DFT results

* RuNO2F6 [Cmmm, No. 65]: r2SCAN+rVV10 net moment 0.30 μB/atom
* HfV3O8 (hafnium vanadium oxide) [Immm, No. 71]: DFT-PBEsol net moment 0.25 μB/atom
* intermetallic VAu5 [P2/m, No. 10], (001) in-plane biaxial strain of +0.75%: DFT-r2SCAN net moment 0.00 μB/atom
* MnPtO4 [I41md]: DFT (LDA) (remark: not the ground state) net moment 0.44 μB/atom
* Ba2ScFeO6 (barium scandium iron oxide) [Fm-3m, No. 225]: LDA (VWN)+U (remark: not the ground state) net moment 0.30 μB/atom
* Ba2SrMn2O8 [R-3m]: MS0 net moment 0.31 μB/atom
* B2 NiMn, uniaxial [001] strain of +4.5%, laterally clamped: DFT (LDA) net moment 2.17 μB/atom
* intermetallic Co4FeNi3 [Im-3m, No. 229]: DFT-HSE06 net moment 1.73 μB/atom
* intermetallic YTi5Al4 [P4/mmm, No. 123], at the lattice parameters of YSc5Al4: DFT (LDA) net moment 0.21 μB/atom
* FeNbF6 (iron niobium fluoride) [Fm-3m, No. 225]: PBEsol+SOC net moment 0.38 μB/atom
* ZnMn3Te4 [R3m]: HSE12s (remark: not the ground state) net moment 1.88 μB/atom
* Mg3Mn2HgS6 [P3m1]: mTASK (remark: not the ground state) net moment 0.83 μB/atom
* HfRuVSi2 (hafnium ruthenium vanadium silicide) [I-4m2, No. 119]: DFT-r2SCAN net moment 0.33 μB/atom
* manganese distannide [P4/mmm, No. 123]: DFT-r2SCAN (remark: not the ground state) net moment 1.30 μB/atom
* LaCo2In2B (lanthanum cobalt indium boride) [P4/mmm, No. 123]: r2SCAN+SOC net moment 0.33 μB/atom
* LaMnFeSi2 [I-4m2]: MS1 net moment 1.12 μB/atom
* GdRhH6 [R-3m]: DFT-HSE06 net moment 0.88 μB/atom
* CoC2N2S2 [C2/m, No. 12]: MVS net moment 0.43 μB/atom
* ZnCoP2O7 [P1, No. 1]: PBEsol+U net moment 0.27 μB/atom
* Eu3Mg2Cu2P4 (europium magnesium copper phosphide) [P-3m1, No. 164]: HSE12s net moment 1.91 μB/atom
* intermetallic Co2CuAl [Fm-3m, No. 225], at the lattice parameters of Rh2CuAl: DFT-HSE06 net moment 0.90 μB/atom
* Cu2MoBr6 [R-3], +2.4% biaxial strain in the (0001) plane, other dimensions held: PBEsol+SOC net moment 0.22 μB/atom
* PtNi [R-3m], on the lattice of CuNi: optB86b-vdW net moment 0.38 μB/atom; vs experiment: unstrained PtNi (disordered, Fm-3m): saturation moment per atom 0.25 μB (disordered, vibrating sample magnetometer)
* Mn2GaSi [Cmmm]: DFT (LDA) net moment 0.91 μB/atom
* Mo2InGaO6 (molybdenum indium gallium oxide) [Pm, No. 6]: DFT (LDA) net moment 0.18 μB/atom
* CuAgMnSiTe4 [I-4], on the lattice of CuAgHgSiTe4: DFT (LDA) net moment 0.62 μB/atom
* D03 Fe3Ge, -1.2% uniaxial strain parallel to [111]: BEEF-vdW net moment 1.47 μB/atom; vs experiment: unstrained Fe3Ge (Fm-3m): saturation moment per atom 1.323 μB (saturation magnetisation)
* V3MoSe2Te6 [P3m1]: DFT (LDA) net moment 0.13 μB/atom
* SrMoF6 (strontium molybdenum fluoride) [P312, No. 149]: DFT-PBEsol net moment 0.25 μB/atom
* Sr2MnO2Cl2 [I4/mmm, No. 139], +1.6% uniaxial strain parallel to [001]: DFT-r2SCAN net moment 0.71 μB/atom
* LiFeF6 (lithium iron fluoride) [P312, No. 149], at the lattice parameters of LiRuF6: DFT-HSE06 net moment 0.38 μB/atom
* La2Co4Sb3As [Amm2, No. 38]: PBEsol+SOC net moment 0.34 μB/atom